Computed values

With r2SCAN, we obtain for Nb7Ge (I4/mmm) (+1.5% uniaxial strain along [110]) a volume of 18 Å³/atom. With r2SCAN+D3(BJ), we obtain for C4H4N6Te5 (P2_1/c, No. 14) a volume of 19 Å³/atom. With BEEF-vdW, we obtain for Cu3AsS4 (P-43m) (-2.4% biaxial strain in the (001) plane) a volume of 19 Å³/atom. Experiment gives unstrained Cu3AsS4 (Pmn21) a volume of 18.46 Å³/atom (diffraction). Calculations on Pb4Ga4GeS12 (P-42_1c, No. 114) with HSE06 yield a volume of 25 Å³/atom. When it is measured, the volume is 23.43 Å³/atom (293 K, diffraction). Calculations on CS14 (R-3m) (at 1.5 GPa) with r2SCAN+D3(BJ) yield a volume of 23 Å³/atom. In the lab, CS14 (R-3m) at ambient pressure shows a volume of 25.30 Å³/atom (diffraction). Calculations on MgFe2Pd9 (I4/mmm) (I4/mmm order with 56% unlike pairs) with MACE-MPA-0 (machine-learned potential) yield a volume of 15 Å³/atom. Calculations on Ag12In3Au (Fmm2, No. 42) with PET-MAD-S 1.6 (machine-learned potential) yield a volume of 18 Å³/atom. Calculations on CrMo2O8 (P-3m1, No. 164) with r2SCAN+rVV10 yield a volume of 14 Å³/atom. Calculations on BaLa2Ir (R-3m, No. 166) ((0001) plane strained biaxially by +1%) with vdW-DF-cx yield a volume of 37 Å³/atom. With PBEsol, we obtain for Ba4NiP (P2/m, No. 10) a volume of 44 Å³/atom. With r2SCAN+D3(BJ), we obtain for C18H10Cl2N2O4 (P2_1/c, No. 14) (pressurized to 6 GPa) a volume of 8 Å³/atom. Measurements on C18H10Cl2N2O4 (P21/c) at ambient pressure find a volume of 10.73 Å³/atom (305 K, diffraction). Calculations on Ir7In (Fm-3m) with BLYP yield a volume of 16 Å³/atom.